{"formula": "C10H8ClNO2S", "sg": "P-1, No. 2", "xc": "HISS", "calculated min. direct gap [eV]": 5.407}
{"formula": "Al2 Co6 Fe3 In1", "sg": "Immm, No. 71", "case": "-2.25% axial strain along [100] at fixed cross-section", "xc": "DFT-r2SCAN", "DOS within ~0.4 eV of E_F [states/eV per atom]": 0.444, "DOS spin polarization near E_F [%]": -16.84, "largest local magnetic moment (spin contribution) [μB]": 2.975, "total energy per atom referenced to zero strain [meV atom⁻¹]": 6.756, "uniaxial stress (+ tensile, − compressive) [GPa]": -8.518}
{"formula": "Bi2 Ge2 Te5", "sg": "Cm, No. 8", "case": "+1.6% biaxial strain parallel to (100)", "xc": "DFT-PBEsol", "total energy per atom referenced to zero strain [meV atom⁻¹]": 4.497, "average in-plane normal stress (+ tensile, − compressive) [GPa]": 1.438}
{"formula": "Mo3Ru3AgAl", "sg": "Pmm2", "xc": "TM", "V/N [Å^3/atom]": 14.8}
{"formula": "Al6 Cu5", "sg": "Immm, No. 71", "xc": "DFT-r2SCAN", "V/N [Å^3/atom]": 13.6}
{"formula": "Cu4 Ni3 Rh1", "sg": "I4/mmm, No. 139", "case": "at p = 15 GPa", "xc": "DFT-r2SCAN", "unit-cell edge length a [Å]": 3.485, "c lattice constant [Å]": 14.10, "crystallographic density D_x [g/cm³]": 10.34, "mean distance to the closest neighbouring atom [Å]": 2.438, "shortest bond length from Cu to its first coordination sphere [Å]": 2.430, "maximum first-shell Cu–neighbour separation r_max [Å]": 2.525}
{"formula": "NiAs-type MgTe", "sg": "P63/mmc", "case": "+1% uniaxial strain along [11-20]", "xc": "DFT-HSE06", "CBM effective mass [m0]": 0.27}
{"formula": "As2 Ga1 In2 P1", "sg": "I-4m2, No. 119", "xc": "DFT-PBEsol", "elastic stiffness coefficient c44 [GPa]": 42.76, "polycrystalline Poisson's ratio ν (Hill average)": 0.279, "empirically estimated Vickers hardness [GPa]": 4.916, "longitudinal sound velocity v_l (polycrystalline) [km/s]": 4.506, "S-wave velocity of the polycrystalline material [km/s]": 2.494, "Debye temperature derived from elastic moduli [K]": 281.4}
{"formula": "B2 O6 Pt1 Si1", "sg": "R-3, No. 148", "xc": "TPSS", "remark": "doubtful: it includes the strain energy of another functional's geometry", "formation enthalpy [eV per atom]": -1.77}
{"formula": "Al2 Ti1", "sg": "Cmcm, No. 63", "case": "at the lattice parameters of TiSi2", "xc": "HSEsol", "DOS within ~0.2 eV of E_F [states/eV per atom]": 0.395}
{"formula": "Ca2 Mn1 Se3", "sg": "Cmcm, No. 63", "case": "magnetic moments reversed on every other (001) plane", "xc": "evGW@r²SCAN", "calculated min. direct gap [eV]": 4.019}
{"formula": "Ca1 Ni1 O1", "sg": "P4_2/mmc, No. 131", "xc": "DFT (LDA)", "formation enthalpy [eV per atom]": -1.62}
{"formula": "Ca2CrSbO6", "sg": "C2/m", "case": "spins up-up-down", "xc": "DFT-HSE06", "largest local magnetic moment (spin contribution) [μB]": 2.825, "E − E(FM start) [meV per Cr atom]": 2.869, "experiment": "Ca2CrSbO6 (P21/c): ordered moment 2.6 μB (for Cr, low-temperature neutron powder diffraction)"}
{"formula": "Cd3ZnS4", "sg": "P-43m", "xc": "MS-PBEl", "reciprocal of the direction-averaged inverse hole effective mass [m0]": 0.371}
{"formula": "As1 Cd4 I1 Se2", "sg": "Aem2, No. 39", "xc": "DFT-HSE06", "calculated band gap E_g [eV]": 0.76}
{"formula": "ordered AgCl0.5I0.5", "sg": "P3m1, No. 156", "case": "+0.5% uniaxial strain parallel to [11-20]", "xc": "GFN1-xTB (tight binding)", "V/N [Å^3/atom]": 32.0}
{"formula": "Au1 Mn4 Ta1", "sg": "F-43m, No. 216", "xc": "WC", "DOS within ~0.2 eV of E_F [states/eV per atom]": 1.258, "DOS spin polarization near E_F [%]": 52.76, "largest local magnetic moment (spin contribution) [μB]": 0.423}
{"formula": "TaW2ReS8", "sg": "Cm", "case": "-1% uniaxial strain along [001]", "xc": "r²SCAN+D3(BJ)", "DOS within ~0.4 eV of E_F [states/eV per atom]": 0.324, "total energy per atom referenced to zero strain [meV atom⁻¹]": 1.243, "uniaxial stress (+ tensile, − compressive) [GPa]": -2.133}
{"formula": "Ba3 Ge4", "sg": "Immm, No. 71", "xc": "SCAN+rVV10", "calculated band gap E_g [eV]": 0.00}
{"formula": "In2 Ni1 Pd1", "sg": "Pmm2, No. 25", "case": "+0.5% biaxial strain parallel to (001)", "xc": "MACE-MPA-0 (machine-learned potential)", "V/N [Å^3/atom]": 16.9}
{"formula": "Au4 Ge1", "sg": "I-42m, No. 121", "xc": "DFT-PBEsol", "calculated band gap E_g [eV]": 0.00}
{"formula": "In6 N2 P3 Sb1", "sg": "Pm, No. 6", "case": "-0.5% biaxial strain parallel to (010)", "xc": "DFT-r2SCAN", "maximum first-shell Sb–neighbour separation r_max [Å]": 2.759, "strain along the (010) plane normal [%]": 0.484}
{"formula": "CuCrTe2", "sg": "R-3m", "xc": "DFT-HSE06", "formation enthalpy [eV per atom]": -0.32}
{"formula": "Mg2 O12 Pd2 Se1 Te1", "sg": "C2, No. 5", "xc": "HSE03", "CBM effective mass [m0]": 1.84}